Computed values

With r2SCAN+rVV10, we obtain for the tetragonal In2CuLiSe4 (102) surface (I-4, No. 82) a surface energy of 0.6 J/m².
Calculations on tetragonal NdRbTe4 (P4/nbm, No. 125) with r2SCAN+rVV10 (remark: 4f moments left out) yield a net magnetic moment of 0.0 μB per atom.
With r²SCAN, we obtain for orthorhombic AlZnHf (Imma, No. 74) a root-mean-square Fermi velocity of 3.62 10⁵ m/s, a plasma frequency along a of 3.33 eV, a plasma frequency along b of 2.97 eV and a plasma frequency along c of 3.29 eV.
With r²SCAN, we obtain for the (110) surface of La3Au3Bi4 (I-43d) a surface energy of 0.9 J/m².
With r2SCAN+U, we obtain for triclinic BaMoP2O8 (P-1, No. 2) a largest atomic moment of 1.11 μB, a magnetisation of 0.00 T and a lead of parallel spins over the best other order of -4 meV per magnetic atom. In experiments on BaMoP2O8 (monoclinic yavapaiite-type, C2/m), the ordered moment is 1.42 μB (for Mo, 1.5 K, neutron powder diffraction).
With r²SCAN, we obtain for the (100) surface of V6FeAl (Pm-3) a surface energy of 2.6 J/m².
Calculations on the cubic IrCr3N (100) surface (Pm-3m, No. 221) with r²SCAN yield a surface energy of 2.0 J/m².
Calculations on a N interstitial defect in tetragonal SnPd7P2 (I4/mmm, No. 139) with r²SCAN yield a binding energy of one added N atom of -1.83 eV, a volume that one added N atom takes up of 11.2 Å³ and a change of the cell's net moment with one N atom added of 0.00 μB.
Calculations on stannite-type GaZn2CuS4 with derived from HSE06, and from the study of doping limits (r2SCAN, against HSE06's band edges) yield a span between the two doping limits of 1.37 eV.
With r²SCAN, we obtain for orthorhombic Bi2Ga2Y5 (Cmce, No. 64) a bulk modulus of 63 GPa.
Calculations on the tetragonal In3BiTe4 (101) surface (I4/mmm, No. 139) with r2SCAN+rVV10 yield a work function of 4.4 eV.
Calculations on tetragonal OsGd2 (I4/mmm, No. 139) with r²SCAN yield a volume of 26 Å³ per atom.
With r2SCAN+rVV10, we obtain for Cs6SeI4 (R-3c) a density of 3.98 g/cm³, an energy above competing phases of 57 meV/atom and a cohesive energy of 2.81 eV/atom.
Calculations on Mn2FeAl (Imm2) with r²SCAN yield a mean energy of a set of vacancies of 1.89 eV.
Calculations on rhombohedral MgLi4Sb2 (R-3m, No. 166) with r2SCAN+rVV10 yield a shear modulus of 24 GPa and a Young's modulus of 58 GPa.
Calculations on orthorhombic AlSm2Ge3 (Pnma, No. 62) with r²SCAN yield a volume of 22 Å³ per atom.